Within GW (G0W0@r²SCAN), La2ScGaO6 (space group C2/m) (on the lattice of La2ScAlO6) is found to have a calculated energy gap of 5.69 eV.
Within hybrid DFT (HSE06), PbWSSe3 (space group Pm) is found to have a calculated energy gap of 0.00 eV.
Within hybrid DFT (HSE06), Mn3Fe9Co2Ni (space group Cm) is found to have a calculated energy gap of 0.00 eV.
RbKMgSnTe4 (space group P422) was studied in revTPSS, where its calculated energy gap equals 0.91 eV.
Within DFT (PBEsol), ZnGa3 (space group P4/mmm) (+0.5% uniaxial strain along [110]) is found to have a calculated energy gap of 0.00 eV.
Within hybrid DFT (HSE06), Sr2BiI (space group R-3m) is found to have a calculated energy gap of 1.60 eV.
Within PBEsol+DMFT, TaTiCo2 (space group Pmmm) (P4/mmm order) is found to have a calculated energy gap of 0.00 eV.
Ti2Nb2MoNi (space group P4mm) (-1.5% biaxial strain in the (110) plane) was studied in HISS, where its calculated energy gap equals 0.00 eV.
Within hybrid DFT (HSE06), Ga3AlPSb3 (space group R3m) (+0.5% biaxial strain in the (0001) plane) is found to have a calculated energy gap of 0.00 eV.
Within HSE06+D3, W2MoSe6 (space group P-6m2) (+1.5% biaxial strain in the (0001) plane) is found to have a calculated energy gap of 1.34 eV.
Within GW (G0W0@PBE), CsAlAsH (space group P3m1) (+2.4% biaxial strain in the (0001) plane, other dimensions held) is found to have a calculated energy gap of 2.35 eV.
CsInMo2O8 (space group P-3m1) was studied in RS-DDH, where its calculated energy gap equals 7.44 eV.
Within DFT (r2SCAN), Rh5NiCu4 (space group P3m1) is found to have a calculated energy gap of 0.00 eV.
C4H9P7 (space group P21/m) was studied in HSE12s, where its calculated energy gap equals 0.00 eV.
Within DFT-LDA, ScGaAl2O6 (space group P-3m1) (-3% uniaxial strain along [0001]) is found to have a calculated energy gap of 3.38 eV.
In experiments on GaS (3-layer polytype, R-3m), the band gap is 2.55 eV (film, room-temperature photoluminescence). Within mBEEF, GaS (space group R-3m) (at 1 GPa) is found to have a calculated energy gap of 2.19 eV.
Within hybrid DFT (HSE06), Zr12Cu3Ni (space group I4/mmm) is found to have a calculated energy gap of 0.00 eV.
Sr2MgI6 (space group C2/m) was studied in DSH, where its calculated energy gap equals 5.27 eV.
Within evGW@r²SCAN, CsRbLa2O4 (space group P-6m2) is found to have a calculated energy gap of 5.19 eV.
Ga2AlP3 (space group Cm) (at 4 GPa) was studied in DFT (PBEsol), where its calculated energy gap equals 1.38 eV.
La3Ni2N3P2 (space group I4/mmm) was studied in hybrid DFT (HSE06), where its calculated energy gap equals 0.00 eV.
Within hybrid DFT (HSE06), Ta4CoNi (space group Cmme) is found to have a calculated energy gap of 0.00 eV.
Within SOGGA11, Ag3InGa2Se6 (space group I-4) is found to have a calculated energy gap of 1.07 eV.
Within SCAN0, HfZrO4 (space group Cmmm) (+0.75% shear strain between [100] and [001]) is found to have a calculated energy gap of 6.42 eV.